rock-salt NaBr; LAK; isotropic shear modulus 15.4 GPa; isotropic Young's modulus 38.0 GPa; isotropic Poisson's ratio 0.236; elastic constant C11 51.7 GPa; elastic constant C12 10.1 GPa; elastic constant C13 10.1 GPa [experimental value: shear modulus 11 GPa (cubic, 293 K, polycrystalline average calculated from single-crystal elastic data), Young's modulus 29.26 GPa (NaCl structure, polycrystal, 298 K, Voigt-Reuss-Hill average of single-crystal constants, from single-crystal elastic constants), Poisson's ratio 0.25 (polycrystal, 298 K), C11 38.7 GPa (rock-salt, single crystal, 293 K), C12 10.01 GPa (cubic, single crystal, 300 K)]
calcite (CaCO₃); LDA; isotropic shear modulus 34.2 GPa; isotropic Young's modulus 91.3 GPa; isotropic Poisson's ratio 0.335; elastic constant C11 175 GPa; elastic constant C12 76.4 GPa; elastic constant C13 70.5 GPa [experimental value: shear modulus 30.7 GPa (calcite, isotropic mean value for mineral), Young's modulus 84 GPa (calcite, polycrystal, quasi-isotropic average), Poisson's ratio 0.317 (calcite, 298 K, Hill average from measured single-crystal stiffnesses, ultrasonic pulse), C11 137 GPa (calcite, single crystal, 298 K), C12 53.9 GPa (calcite), C13 51.1 GPa (calcite)]
CaFeSi2O6 (space group C2/c); optB86b-vdW; isotropic shear modulus 58.9 GPa; isotropic Young's modulus 152 GPa; isotropic Poisson's ratio 0.293; elastic constant C11 233 GPa; elastic constant C12 94.4 GPa; elastic constant C13 71.6 GPa [experimental value: shear modulus 61.8 GPa (Brillouin scattering)]
zinc-blende AlAs (space group F-43m); vdW-DF3-opt2; isotropic shear modulus 40.7 GPa; isotropic Young's modulus 102 GPa; isotropic Poisson's ratio 0.254; elastic constant C11 106 GPa; elastic constant C12 51.0 GPa; elastic constant C13 51.0 GPa [experimental value: shear modulus 44 GPa, Young's modulus 116 GPa, Poisson's ratio 0.3 (zincblende), C11 119.9 GPa (zincblende), C12 57 GPa]
cubic BaSnO3 (space group Pm-3m); rVV10; isotropic shear modulus 89.6 GPa; isotropic Young's modulus 220 GPa; isotropic Poisson's ratio 0.230; elastic constant C11 254 GPa; elastic constant C12 76.8 GPa; elastic constant C13 76.8 GPa [experimental value: shear modulus 99.9 GPa (polycrystal, 95% dense, ultrasonic pulse-echo), Young's modulus 244 GPa (cubic, ceramic, 298 K, about 95% dense), Poisson's ratio 0.22 (ceramic, 298 K, 95% dense, derived from measured E and G)]
Y3Ga5O12 (space group Ia-3d); r²SCAN+D4; isotropic shear modulus 91.1 GPa; isotropic Young's modulus 234 GPa; isotropic Poisson's ratio 0.282; elastic constant C11 294 GPa; elastic constant C12 122 GPa; elastic constant C13 122 GPa [experimental value: shear modulus 92 GPa (garnet, single crystal, average from measured elastic constants, Brillouin scattering), Young's modulus 235 GPa (garnet, single crystal, average from measured elastic constants, Brillouin scattering), Poisson's ratio 0.28 (garnet, single crystal, average from measured elastic constants, Brillouin scattering), C11 290.3 GPa (ultrasonic velocities), C12 116 GPa (single crystal)]
AlSmO₃ perovskite; rev-vdW-DF2; isotropic shear modulus 117 GPa; isotropic Young's modulus 291 GPa; isotropic Poisson's ratio 0.244; elastic constant C11 294 GPa; elastic constant C12 103 GPa; elastic constant C13 112 GPa [experimental value: shear modulus 123 GPa (perovskite, isotropic aggregate)]
skutterudite CoP₃; PBE+U; isotropic shear modulus 114 GPa; isotropic Young's modulus 271 GPa; isotropic Poisson's ratio 0.187; elastic constant C11 306 GPa; elastic constant C12 63.6 GPa; elastic constant C13 63.6 GPa
alpha-Ti; optB86b-vdW; isotropic shear modulus 47.1 GPa; isotropic Young's modulus 125 GPa; isotropic Poisson's ratio 0.323; elastic constant C11 183 GPa; elastic constant C12 85.4 GPa; elastic constant C13 81.5 GPa [experimental value: shear modulus 43.8 GPa (293 K, isotropic aggregate), Young's modulus 116 GPa (hcp), Poisson's ratio 0.32 (commercially pure), C11 160 GPa (single crystal), C12 92 GPa (hcp alpha, single crystal, ultrasonic), C13 69 GPa (α, hexagonal close-packed, single crystal, 298 K, adiabatic)]
zinc-blende BP; B3LYP; isotropic shear modulus 173 GPa; isotropic Young's modulus 382 GPa; isotropic Poisson's ratio 0.106; elastic constant C11 356 GPa; elastic constant C12 64.9 GPa; elastic constant C13 64.9 GPa [experimental value: shear modulus 136 GPa, Young's modulus 324 GPa, Poisson's ratio 0.19, C11 354 GPa (single crystal, picosecond interferometry at room temperature), C12 100 GPa (zincblende, 298 K, Brillouin scattering)]
K₂MgC₂O₆ (space group R3̄m, #166); LAK; isotropic shear modulus 29.8 GPa; isotropic Young's modulus 78.7 GPa; isotropic Poisson's ratio 0.321; elastic constant C11 193 GPa; elastic constant C12 62.0 GPa; elastic constant C13 39.1 GPa
rock-salt NaCl (space group Fm-3m); revPBE; isotropic shear modulus 12.4 GPa; isotropic Young's modulus 30.7 GPa; isotropic Poisson's ratio 0.240; elastic constant C11 37.0 GPa; elastic constant C12 10.9 GPa; elastic constant C13 10.9 GPa [experimental value: shear modulus 15.3 GPa (halite), Young's modulus 40 GPa (polycrystal, hot forged), Poisson's ratio 0.25 (298 K), C11 49 GPa (rock-salt, 298 K), C12 12.4 GPa (rock-salt, single crystal, 298 K)]